Calculated properties

We ran r2SCAN+rVV10 on substitutional mercury on the indium site in cubic PtGa2In6O8 (space group Fm-3m) (1 out of 12) and found that its computed largest spacing between adjacent energy levels near the Fermi level is 0.671 eV and its computed occupied-unoccupied gap is 0.000 eV.
When a neutral lithium self-interstitial in tetragonal VLi2F6 (space group P4_2/mnm) (36-atom host supercell) is calculated with hybrid DFT (HSE06) (remark: doubtful), the computed largest spacing between adjacent energy levels near the Fermi level is 2.458 eV.
We ran hybrid DFT (HSE06) on substitutional zirconium on the indium site in monoclinic indium germanate (1 out of 6) and found that its computed largest spacing between adjacent energy levels near the Fermi level is 3.723 eV and its computed occupied-unoccupied gap is 0.000 eV. Experiment gives undoped In2Ge2O7 (C2/m) a band gap of 4.43 eV.
When RhF3 (space group Fd-3m) is calculated with DFT (PBEsol), the computed largest spacing between adjacent energy levels near the Fermi level is 0.893 eV and the computed occupied-unoccupied gap is 0.893 eV.
We ran hybrid DFT (HSE06) on a neutral vacancy on the lanthanum sublattice in rhombohedral LaRbS2 (space group R-3m) (28-atom host supercell) and found that its computed largest spacing between adjacent energy levels near the Fermi level is 2.816 eV, its computed occupied-unoccupied gap is 0.467 eV, its total magnetic moment per cell is 3 μB and its maximum local spin moment is 0.288 μB. Measurements on LaRbS2 (R-3m) find a band gap of 3.84 eV (doped, band edge in photoluminescence excitation).
When a neutral S vacancy (site 1 of 2) in Zn6S5Se (space group P31m) (36-atom cell) is calculated with DFT (PBEsol), the computed largest spacing between adjacent energy levels near the Fermi level is 2.040 eV and the computed occupied-unoccupied gap is 2.040 eV.
When tetragonal Ge5Si7 (space group P-4m2) is calculated with r2SCAN+rVV10, the computed largest spacing between adjacent energy levels near the Fermi level is 0.573 eV and the computed occupied-unoccupied gap is 0.573 eV.
When substitutional aluminum on the zinc site (site 3 of 4) in rhombohedral Zn4Mg3Se7 (space group R3m) (25% Al doping) is calculated with DFT (PBEsol), the computed largest spacing between adjacent energy levels near the Fermi level is 1.156 eV and the computed occupied-unoccupied gap is 0.000 eV.